Calculated properties

PBEsol gives Fe2NiB in I-4 (+1.5% biaxial strain parallel to (001), zero out-of-plane strain) (remark: doubtful) a strain energy E_s of 6.907 meV/atom.

rVV10 predicts that ordered W0.25Mo0.75O3 in Pm (+2% [100] uniaxial strain) has a longest O–neighbour distance in the first coordination sphere of 1.967 Å and an average lateral strain of -0.601 %.

PBEsol predicts that ZrN in P63/mmc (on the lattice of NbN) has an average nearest-neighbor distance of 2.194 Å and a mean distance d_avg of the 6 nearest atoms from the Zr site of 2.194 Å.

r2SCAN predicts that TiTaRu2 in P4/mmm has a lowest Γ-point phonon frequency excluding acoustic modes (imaginary reported as negative) of 126.2 1/cm.

MACE-MPA-0 (machine-learned potential) gives Li2TiWO6 in R3 a stiffness matrix element C44 of 53.29 GPa, a Poisson's ratio (Hill) of 0.252, a longitudinal wave speed c_L in a polycrystal of 5.867 km/s, a transverse elastic wave velocity in the polycrystal of 3.380 km/s and an elastic Debye temperature θ_D of 509.6 K.

PBE predicts that RhCoAl2 in P4/mmm (-1.5% [100] uniaxial strain) has an average DOS within approximately ±0.2 eV of the Fermi level of 0.377 states/eV per atom, a mean Fermi velocity ⟨v_F⟩ of 3.684 10⁵ m/s, a strain energy E_s of 2.528 meV/atom and an applied uniaxial stress (σ > 0 for tension) of -4.054 GPa.

PBE gives high quartz (silica) (+1.5% [1-100] uniaxial strain) (remark: doubtful) a m_h* (harmonic average over directions) of 2.535 mₑ.

PBEsol predicts that Ge3Si in P3m1 has a formation energy of 0.0 eV/atom.

PBE predicts that KBiHf2O6 in Pmm2 (-3% uniaxial strain along [010]) has an average volume per atom of 14 Å³ per atom.

PBEsol gives an atomically thin sheet of lead(II) oxide (uniaxial ε = +1% along the shortest lattice translation) an average nearest-neighbor distance of 2.313 Å, a z_max − z_min of the atomic positions of 2.397 Å, a shortest Pb–neighbor distance in the first coordination shell of 2.313 Å, a longest Pb–neighbour distance in the first coordination sphere of 2.324 Å and a transverse in-plane strain ε_trans of -1.016 %.

PBE gives indium arsenide in P63/mmc a calculated density of 6.524 g/cm^3, an average nearest-neighbor distance of 2.892 Å, a lattice parameter a of 4.028 Å, a c-axis length of 6.873 Å and a shortest interatomic distance involving In of 2.892 Å. Experimentally, InAs (zincblende, F-43m) has a density of 5.667 g/cm³.

PBEsol gives Rb2CrF6 in Fm-3m a lattice parameter a of 8.469 Å, a calculated density of 3.684 g/cm^3, an average nearest-neighbor distance of 2.092 Å, a shortest Rb–neighbor distance in the first coordination shell of 3.008 Å and a longest Rb–neighbour distance in the first coordination sphere of 3.008 Å. In experiments on it, a = 8.523 Å (diffraction).